First-principles data

NiAs-type BaO (space group P63/mmc), -1% (11-20) biaxial strain / DFT (PBEsol) (remark: without LO-TO splitting) / highest Γ-point phonon frequency 433 1/cm [lab value: unstrained BaO (Fm-3m): highest zone-centre phonon 146 cm⁻¹ (infrared TO mode)]
Al4GeO8 (space group C2/m), uniaxial strain ∥ [100]: +1% / r2SCAN+D3(BJ) / calculated band gap Eg 4.8 eV
RbPbI3 (space group Pnma) / DFT (r2SCAN) / calculated band gap Eg 2.8 eV
GaVO4 (space group Cmcm) / DFT (r2SCAN) / unit cell dimension a 5.576 Å / lattice parameter b 8.193 Å / c-axis length 6.017 Å / crystal density 4.462 g/cm^3 / ⟨dNN⟩ 1.747 Å / average distance from Ga to its 6 nearest neighbors 1.984 Å
KLi2Sb (space group R-3m) / DFT (LDA) / lowest optical phonon frequency at Γ (imaginary shown as negative) 79.48 1/cm
B2PAs (space group I-42d), -0.8% (100) biaxial strain / DFT (PBEsol) / total energy per atom referenced to zero strain 1.830 meV/atom / average of the two in-plane principal stresses (tension taken as positive) -2.885 GPa
MoCu6Zn (space group P4/mmm) / r2SCAN+rVV10 / ΔHf 0.2 eV per atom
Ni2AgAl (space group Fmmm) / DFT (r2SCAN) / volume per atom 13 Å³ per atom
K2AgNbO4 (space group I-4) / DFT (PBEsol) / G_VRH 8.83 GPa / Hill-averaged Young's modulus 24.80 GPa / elastic tensor component C11 64.46 GPa / elastic tensor component C12 39.00 GPa / elastic tensor component C13 41.21 GPa
Hf2SSe3 (space group Pm) / r2SCAN+D3(BJ) / ΔHf -1.6 eV per atom
lithium niobate-type ZnGeO3, uniaxial strain ∥ [11-20]: +2% / SCAN0 / calculated lowest direct band-gap energy E_dir 4.637 eV
Ra2YPO6 (space group Fm-3m) / PET-MAD-S 1.6 (machine-learned potential) / G_VRH 80.39 GPa / Hill-averaged Young's modulus 201.2 GPa / ν (Hill average) 0.251 / longitudinal sound velocity vl (polycrystalline) 5.442 km/s / polycrystalline transverse sound velocity 3.137 km/s / elastic Debye temperature θD 434.7 K